## rhombohedral Ti₂InN [R3̄m, no. 166]
r2SCAN results
unscreened plasma energy of free electrons: 3.36 eV
least unscreened plasma energy over polarisations: 3.26 eV
lowest plasmon: 14.66 eV
sunlight absorbed by an opaque piece: 45 %
daylight through a 10 nm film: 20 %
width of hyperbolic range: 0.00 eV

## Sr2CuAg4Al5 [Amm2]
r2SCAN results
unscreened plasma energy of free electrons: 3.10 eV
least unscreened plasma energy over polarisations: 3.01 eV
lowest plasmon: 11.19 eV
plasmonic quality −ε1/ε2 at 633 nm: 0.15
sunlight absorbed by an opaque piece: 40 %
daylight through a 10 nm film: 20 %

## monoclinic Pd₃Pt₄Al₂ [C2/m, no. 12]
r2SCAN results
unscreened plasma energy of free electrons: 4.23 eV
least unscreened plasma energy over polarisations: 3.77 eV
lowest plasmon: 22.05 eV
plasmonic quality −ε1/ε2 at 633 nm: 0.32
sunlight absorbed by an opaque piece: 34 %
daylight through a 10 nm film: 18 %

## tetragonal La₅P₄S [I4/mmm, no. 139]
r2SCAN+rVV10 results
unscreened plasma energy of free electrons: 2.80 eV
least unscreened plasma energy over polarisations: 2.08 eV
lowest plasmon: 0.94 eV
width of clear window above plasmon: 0.18 eV
sunlight absorbed by an opaque piece: 68 %
daylight through a 10 nm film: 50 %

## rhombohedral BaCu₁₂Si₆ [R3̄m, no. 166]
r2SCAN results
unscreened plasma energy of free electrons: 3.23 eV
lowest plasmon: 14.38 eV
plasmonic quality −ε1/ε2 at 633 nm: 0.03
sunlight absorbed by an opaque piece: 41 %
daylight through a 10 nm film: 26 %
width of hyperbolic range: 0.00 eV

## Au3Ge2Bi2 [C2/m]
r2SCAN+rVV10 results
unscreened plasma energy of free electrons: 4.79 eV
least unscreened plasma energy over polarisations: 4.33 eV
lowest plasmon: 11.80 eV
plasmonic quality −ε1/ε2 at 633 nm: 0.67
sunlight absorbed by an opaque piece: 30 %
daylight through a 10 nm film: 20 %

## hexagonal Ti₃Co₂Sn₃ [P6̄2m, no. 189]
r2SCAN results
unscreened plasma energy of free electrons: 2.47 eV
least unscreened plasma energy over polarisations: 2.37 eV
lowest plasmon: 16.32 eV
sunlight absorbed by an opaque piece: 44 %
daylight through a 10 nm film: 20 %
width of hyperbolic range: 0.00 eV

## Sr2In3Ge [Pmm2]
r2SCAN results
unscreened plasma energy of free electrons: 3.29 eV
least unscreened plasma energy over polarisations: 2.79 eV
lowest plasmon: 11.05 eV
sunlight absorbed by an opaque piece: 54 %
daylight through a 10 nm film: 23 %
width of hyperbolic range: 0.00 eV

## tetragonal ScCoRh₂C [P4/mmm, no. 123]
r2SCAN results
unscreened plasma energy of free electrons: 1.81 eV
lowest plasmon: 13.70 eV
sunlight absorbed by an opaque piece: 47 %
daylight through a 10 nm film: 18 %
width of hyperbolic range: 0.00 eV
mean interband ε2 from 800 to 2500 nm: 32

## orthorhombic YNiAl [Pbcm, no. 57]
r2SCAN results
unscreened plasma energy of free electrons: 3.19 eV
least unscreened plasma energy over polarisations: 2.91 eV
lowest plasmon: 14.17 eV
plasmonic quality −ε1/ε2 at 633 nm: 0.19
sunlight absorbed by an opaque piece: 42 %
daylight through a 10 nm film: 31 %

## tetragonal Mg₂AgBi [P4/mmm, no. 123]
r2SCAN results
unscreened plasma energy of free electrons: 6.34 eV
least unscreened plasma energy over polarisations: 5.57 eV
lowest plasmon: 11.98 eV
plasmonic quality −ε1/ε2 at 633 nm: 0.49
sunlight absorbed by an opaque piece: 33 %
daylight through a 10 nm film: 22 %

## cubic LaAgAu₂ [Fm3̄m, no. 225]
r2SCAN results
unscreened plasma energy of free electrons: 4.83 eV
lowest plasmon: 11.37 eV
plasmonic quality −ε1/ε2 at 633 nm: 0.41
sunlight absorbed by an opaque piece: 37 %
daylight through a 10 nm film: 33 %
mean interband ε2 from 800 to 2500 nm: 33

## Y2Pd4InAl [P-3m1]
r2SCAN results
unscreened plasma energy of free electrons: 5.11 eV
least unscreened plasma energy over polarisations: 4.02 eV
lowest plasmon: 12.21 eV
plasmonic quality −ε1/ε2 at 633 nm: 0.78
sunlight absorbed by an opaque piece: 36 %
daylight through a 10 nm film: 51 %

## orthorhombic Y₃Ag₄Ga₄ [Immm, no. 71]
r2SCAN results
unscreened plasma energy of free electrons: 4.20 eV
least unscreened plasma energy over polarisations: 2.66 eV
lowest plasmon: 12.57 eV
plasmonic quality −ε1/ε2 at 633 nm: 0.36
sunlight absorbed by an opaque piece: 41 %
daylight through a 10 nm film: 40 %

## tetragonal ordered BaIn₂.₅Ga₁.₅ [P4̄m2, no. 115]
r2SCAN results
unscreened plasma energy of free electrons: 3.58 eV
least unscreened plasma energy over polarisations: 1.94 eV
lowest plasmon: 10.98 eV
plasmonic quality −ε1/ε2 at 633 nm: 0.04
sunlight absorbed by an opaque piece: 37 %
daylight through a 10 nm film: 16 %

## orthorhombic Sr₂CaPt₂ [Immm, no. 71]
r2SCAN results
unscreened plasma energy of free electrons: 3.30 eV
least unscreened plasma energy over polarisations: 2.74 eV
lowest plasmon: 6.73 eV
plasmonic quality −ε1/ε2 at 633 nm: 0.30
sunlight absorbed by an opaque piece: 50 %
daylight through a 10 nm film: 47 %

## tetragonal Sr₂Ag₃In₄Al [P4̄m2, no. 115]
r2SCAN results
unscreened plasma energy of free electrons: 5.25 eV
least unscreened plasma energy over polarisations: 4.28 eV
lowest plasmon: 10.76 eV
plasmonic quality −ε1/ε2 at 633 nm: 0.52
sunlight absorbed by an opaque piece: 34 %
daylight through a 10 nm film: 35 %

## orthorhombic BaSr₂Ga₂Si₂ [Immm, no. 71]
r2SCAN results
unscreened plasma energy of free electrons: 2.35 eV
least unscreened plasma energy over polarisations: 0.88 eV
lowest plasmon: 0.72 eV
interband onset: 0.63 eV
width of clear window above plasmon: 0.00 eV
sunlight absorbed by an opaque piece: 60 %

## 1T-TaS₂
r2SCAN+rVV10 results
unscreened plasma energy of free electrons: 4.74 eV
least unscreened plasma energy over polarisations: 1.83 eV
lowest plasmon: 21.71 eV
interband onset: 0.68 eV
plasmonic quality −ε1/ε2 at 633 nm: 0.12
sunlight absorbed by an opaque piece: 55 %
measured: TaS2 (P63/mmc): plasma energy 2.98 eV (single crystal, in the basal plane, in-plane reflectivity)

## ScMg2Au3 [P4/mmm]
r2SCAN results
unscreened plasma energy of free electrons: 6.49 eV
least unscreened plasma energy over polarisations: 6.04 eV
lowest plasmon: 10.49 eV
plasmonic quality −ε1/ε2 at 633 nm: 0.88
sunlight absorbed by an opaque piece: 25 %
daylight through a 10 nm film: 35 %

## tetragonal Ba₂Pt₄InGe₃ [P4̄m2, no. 115]
r2SCAN results
unscreened plasma energy of free electrons: 4.11 eV
least unscreened plasma energy over polarisations: 3.38 eV
lowest plasmon: 12.38 eV
plasmonic quality −ε1/ε2 at 633 nm: 0.27
sunlight absorbed by an opaque piece: 39 %
daylight through a 10 nm film: 30 %

## tetragonal La₂ScCu₂ [P4/mbm, no. 127]
r2SCAN results
unscreened plasma energy of free electrons: 2.90 eV
lowest plasmon: 11.53 eV
plasmonic quality −ε1/ε2 at 633 nm: 0.69
sunlight absorbed by an opaque piece: 36 %
daylight through a 10 nm film: 40 %
width of hyperbolic range: 0.00 eV

## cubic Hf₃NbN [Pm3̄m, no. 221]
r2SCAN results
unscreened plasma energy of free electrons: 4.61 eV
lowest plasmon: 19.83 eV
plasmonic quality −ε1/ε2 at 633 nm: 0.17
sunlight absorbed by an opaque piece: 43 %
daylight through a 10 nm film: 26 %
mean interband ε2 from 800 to 2500 nm: 30

## tetragonal ordered ScIn₀.₅Al₀.₅ [I4/mmm, no. 139]
r2SCAN results
unscreened plasma energy of free electrons: 3.79 eV
lowest plasmon: 13.46 eV
sunlight absorbed by an opaque piece: 47 %
daylight through a 10 nm film: 27 %
width of hyperbolic range: 0.00 eV
mean interband ε2 from 800 to 2500 nm: 24

## tetragonal La₅Ag₄In [P4/mmm, no. 123]
r2SCAN results
unscreened plasma energy of free electrons: 3.64 eV
least unscreened plasma energy over polarisations: 3.15 eV
lowest plasmon: 10.58 eV
plasmonic quality −ε1/ε2 at 633 nm: 0.28
sunlight absorbed by an opaque piece: 41 %
daylight through a 10 nm film: 32 %

## LaNiGe2 [Cmcm]
r2SCAN results
unscreened plasma energy of free electrons: 4.26 eV
least unscreened plasma energy over polarisations: 3.30 eV
lowest plasmon: 15.01 eV
sunlight absorbed by an opaque piece: 47 %
daylight through a 10 nm film: 29 %
width of hyperbolic range: 0.00 eV

## tetragonal CaPtAs [I4₁md, no. 109]
r2SCAN results
unscreened plasma energy of free electrons: 3.18 eV
least unscreened plasma energy over polarisations: 2.20 eV
lowest plasmon: 14.13 eV
plasmonic quality −ε1/ε2 at 633 nm: 0.29
sunlight absorbed by an opaque piece: 49 %
daylight through a 10 nm film: 47 %

## orthorhombic Sc₆Ni₂Ag [Immm, no. 71]
r2SCAN results
unscreened plasma energy of free electrons: 1.59 eV
least unscreened plasma energy over polarisations: 1.37 eV
lowest plasmon: 12.63 eV
plasmonic quality −ε1/ε2 at 633 nm: 0.11
sunlight absorbed by an opaque piece: 43 %
daylight through a 10 nm film: 29 %

## V2CrNi [P4/mmm]
r2SCAN results
unscreened plasma energy of free electrons: 3.82 eV
least unscreened plasma energy over polarisations: 3.37 eV
lowest plasmon: 15.75 eV
sunlight absorbed by an opaque piece: 40 %
daylight through a 10 nm film: 16 %
width of hyperbolic range: 0.00 eV

## monoclinic Y₂Ru₂Ge [C2/c, no. 15]
r2SCAN results
unscreened plasma energy of free electrons: 1.74 eV
least unscreened plasma energy over polarisations: 1.42 eV
lowest plasmon: 13.91 eV
sunlight absorbed by an opaque piece: 44 %
daylight through a 10 nm film: 20 %
width of hyperbolic range: 0.00 eV

## tetragonal LaAu₂Al₂ [P4/nmm, no. 129]
r2SCAN results
unscreened plasma energy of free electrons: 4.88 eV
least unscreened plasma energy over polarisations: 3.70 eV
lowest plasmon: 12.10 eV
plasmonic quality −ε1/ε2 at 633 nm: 0.25
sunlight absorbed by an opaque piece: 39 %
daylight through a 10 nm film: 30 %

## orthorhombic Ti₃ZnB₄ [Pmmm, no. 47]
r2SCAN results
unscreened plasma energy of free electrons: 2.85 eV
least unscreened plasma energy over polarisations: 2.13 eV
lowest plasmon: 19.89 eV
sunlight absorbed by an opaque piece: 46 %
daylight through a 10 nm film: 24 %
width of hyperbolic range: 0.00 eV